{"formula": "Hf3PtS8", "sg": "P-3m1", "xc": "r²SCAN+D3(BJ)", "V/N [Å3/atom]": 21}
{"formula": "Nb1 Pd6 V1", "sg": "P-6m2", "xc": "MACE-MPA-0 (machine-learned potential)", "V/N [Å3/atom]": 15}
{"formula": "Al4 Co10 Ni1 Pt1", "sg": "Imm2", "xc": "PBEsol", "V/N [Å3/atom]": 11}
{"formula": "Al3 Rh3 Si1", "sg": "R-3m", "xc": "HSE06", "V/N [Å3/atom]": 14}
{"formula": "Ge1 Se1 Ti1", "sg": "P4/nmm", "case": "-0.5% [100] uniaxial strain", "xc": "r2SCAN", "V/N [Å3/atom]": 17}
{"formula": "Cr2B", "sg": "I4/mcm", "xc": "r2SCAN", "V/N [Å3/atom]": 9, "measured": "volume 9.67 Å³/atom (diffraction)"}
{"formula": "LaIrPb2", "sg": "Cmcm", "xc": "PBEsol", "V/N [Å3/atom]": 26}
{"formula": "NbMoCu2Al4", "sg": "C2", "xc": "MACE-MPA-0 (machine-learned potential)", "V/N [Å3/atom]": 15}